When Cd3MgSe2Te2 (space group P3m1) is calculated with DFT (PBE), the calculated E_g^dir is 0.508 eV.
We ran PET-OMat-S (machine-learned potential) on NbP (space group F-43m) and found that its cell volume per atom is 21.8 Å^3/atom.
When Al8C5 (space group R-3m) is calculated with DFT (PBEsol), the cell volume per atom is 12.0 Å^3/atom.
We ran DFT (PBE) on cubic VN and found that its ΔE_f is -1.00 eV/atom. When it is measured, the formation enthalpy is -217.2 kJ/mol (298 K).
When MoN (space group P6_3/mmc) is calculated with DFT-LDA, the D(E) averaged from about 0.2 eV below to about 0.2 eV above E_F is 0.377 states/eV per atom.
We ran DFT (PBEsol) on Hf3Zr (space group Pmm2) and found that its lowest optical phonon frequency at Γ (imaginary shown as negative) is 65.58 cm-1.
We ran DFT-LDA on hexagonal close-packed Ni and found that its cell volume per atom is 10.0 Å^3/atom. In the lab, Ni (Fm-3m) shows a volume of 10.94 Å³/atom (diffraction).
We ran DFT (PBE) on GeNbO4 (space group R-3m) and found that its D(E) averaged from about 0.2 eV below to about 0.2 eV above E_F is 0.271 states/eV per atom.
We ran DFT-LDA on rock-salt LiCl ((110) plane strained biaxially by +1%) and found that its calculated E_g^dir is 6.454 eV. As measured, unstrained LiCl (NaCl structure, Fm-3m) has a band gap of 9.4 eV.
We ran DFT (r2SCAN) on Mn2PI (space group R-3m) (remark: not the ground state; doubtful: it includes the strain energy of another functional's geometry) and found that its ΔE_f is -0.21 eV/atom.
When Al5P4As (space group I-4) (under uniaxial strain of -1.2% in the [001] direction) is calculated with PBE+D3(BJ), the calculated bandgap is 1.42 eV.
When GaSb (space group F-43m) (on the lattice of InSb) is calculated with DFT (PBE), the calculated bandgap is 0.00 eV. As measured, unstrained GaSb (phase not stated) has a band gap of 0.68 eV (300 K, thermal band gap).